Computed values

Al2FeO4 (Fd-3m, no. 227) by r2SCAN+D3 (remark: D3 may have made this false) -> length of lattice vector a 8.110 Å [expt.: a = 8.15 Å (hercynite, spinel, 298 K, X-ray diffraction)]
rock-salt AgF (Fm-3m, no. 225) by revPBE -> calculated VBM–CBM gap 0.00 eV [expt.: band gap = 2.8 eV (4.8 K)]
CoB (Pnma, no. 62) by HSEsol -> length of lattice vector a 4.999 Å, unit-cell parameter b 3.040 Å, c-axis lattice parameter 3.832 Å [expt.: a = 5.247, b = 3.045, c = 3.954 Å (Guinier powder XRD, on the paper's own axes)]
UAs2 (P4/nmm) by DFT-PBE -> E_f -0.66 eV per atom [expt.: formation enthalpy = -251 kJ/mol, or -0.8671 eV/atom (298 K)]
sphene (TiCaSiO5) (C2/c, no. 15) by DFT-r2SCAN -> isotropic shear modulus 75.5 GPa, orientation-averaged Young's modulus 191 GPa, isotropic Poisson's ratio 0.266, elastic tensor component C11 208 GPa, elastic tensor component C12 80.6 GPa, elastic tensor component C13 65.4 GPa
Bi7O5F11 (C2, no. 5), r2SCAN-optimized structure by G₀W₀@PBE -> calculated VBM–CBM gap 5.74 eV [expt.: band gap = 4.05 eV (UV-vis diffuse reflectance)]
Nb3Se5Cl7 (P21/m, no. 11) by vdW-DF-cx -> length of lattice vector a 7.567 Å, unit-cell parameter b 12.583 Å, c-axis lattice parameter 8.118 Å, β angle 107.52 degrees
rock-salt LiBr (Fm-3m) by DFT (LDA) -> low-frequency dielectric constant 11.6 [expt.: static permittivity = 13.33]
Li2In2SiS6 (Cc) by SCAN -> E_f -1.04 eV per atom
C15 Ru2La (Fd-3m, no. 227) by r2SCAN+D3 -> μ_spin(La) 0.03 Bohr magnetons, μ_spin(Ru) 0.17 Bohr magnetons
LiV3O8 (P21/m) by PBE0 -> calculated VBM–CBM gap 3.79 eV
B1 MnO by vdW-DF3-opt2 -> calculated VBM–CBM gap 0.97 eV [expt.: band gap = 4.1 eV (powder, O K-edge x-ray emission and absorption)]
rock-salt CsH by DFT (LDA) -> E_f -0.29 eV per atom [expt.: formation enthalpy = -49.9 kJ/mol (NaCl type, 298 K)]
Mo5Ge3 (P63/mcm, no. 193) by BEEF-vdW -> length of lattice vector a 7.465 Å, c-axis lattice parameter 5.147 Å
YAB (YAl3B4O12) (R32, no. 155) by DFT-HSE06 -> calculated VBM–CBM gap 7.40 eV [expt.: optical gap = 7.5 eV (ultraviolet transmission cutoff)]
zinc-blende BP (F-43m, no. 216) by SCAN -> E_f -0.50 eV per atom [expt.: formation enthalpy = -115.5 kJ/mol, or -0.5984 eV/atom (298 K, fluorine combustion calorimetry)]
Lu7CsSe11 (Cmce, no. 64) by vdW-DF2 -> length of lattice vector a 16.369 Å, unit-cell parameter b 14.298 Å, c-axis lattice parameter 20.092 Å [expt.: a = 15.849, b = 13.858, c = 19.509 Å (293 K, diffraction, on the paper's own axes)]
PrB6 (Pm-3m, no. 221) by r2SCAN+rVV10 -> volume per atom 10.1 Å³/atom [expt.: volume = 10.00 Å³/atom (diffraction)]
TlAgSe2 (P-31m) by BEEF-vdW -> volume per atom 30.7 Å³/atom [expt.: volume = 28.01 Å³/atom (diffraction)]
chalcopyrite InCuS2 by DFT-PBE -> length of lattice vector a 5.579 Å, c-axis lattice parameter 11.238 Å [expt.: a = 5.528, c = 11.08 Å (chalcopyrite, 298 K)]
Ni2B (I4/mcm, no. 140) by RPBE -> E_f -0.27 eV per atom [expt.: formation enthalpy = -0.22 eV/atom (tetragonal, 298 K)]
rock-salt ZrN (Fm-3m, no. 225) by MS2 -> isotropic shear modulus 157 GPa, orientation-averaged Young's modulus 394 GPa, isotropic Poisson's ratio 0.253, elastic tensor component C11 569 GPa, elastic tensor component C12 115 GPa, elastic tensor component C13 115 GPa [expt.: shear modulus = 160 GPa, Young's modulus = 510 GPa (fcc), Poisson's ratio = 0.25, C11 = 471 GPa (rock salt), C12 = 88 GPa (rock salt)]
tellurantimony (Sb2Te3) by BEEF-vdW, Reuss's bound, as under hydrostatic pressure -> bulk elastic modulus 5 GPa [expt.: bulk modulus = 44.8 GPa (single crystal)]
SnZr2C MAX phase by DFT-r2SCAN -> E_f -0.88 eV per atom
K2Sn2S5 (C2/c) by HSEsol -> E_f -0.85 eV per atom
HoVO4 (I41/amd) by optB86b-vdW -> E_f -3.22 eV per atom
HoPO4 (I41/amd, no. 141) by DFT-HSE06 (remark: 4f levels left out) -> calculated VBM–CBM gap 8.05 eV
α-InCuSe2 by DFT-r2SCAN -> isotropic shear modulus 23.4 GPa, orientation-averaged Young's modulus 62.3 GPa, isotropic Poisson's ratio 0.331, elastic tensor component C11 79.5 GPa, elastic tensor component C12 51.9 GPa, elastic tensor component C13 52.2 GPa [expt.: shear modulus = 21.81 GPa (polycrystal, 295 K, from pulse-echo speeds of sound), Young's modulus = 68.8 GPa (chalcopyrite, ultrasound), Poisson's ratio = 0.35 (polycrystal, 295 K, from pulse-echo speeds of sound)]
ZnCs2Ge3Se8 (P212121, no. 19) by vdW-DF-cx -> length of lattice vector a 7.547 Å, unit-cell parameter b 12.317 Å, c-axis lattice parameter 17.696 Å [expt.: a = 7.576, b = 12.619, c = 17.654 Å (293 K, diffraction, on the paper's own axes)]
tetragonal MgH2 by HSEsol -> calculated VBM–CBM gap 4.67 eV
Nb2SnC MAX phase (P63/mmc) by revPBE -> bulk elastic modulus 155 GPa [expt.: bulk modulus = 180 GPa (211 MAX phase, hexagonal, powder, 300 K, high-pressure synchrotron XRD in DAC)]
Yb (Fm-3m, no. 225) by DFT-HSE06 -> length of lattice vector a 5.601 Å [expt.: a = 5.46 Å (fcc, 298 K)]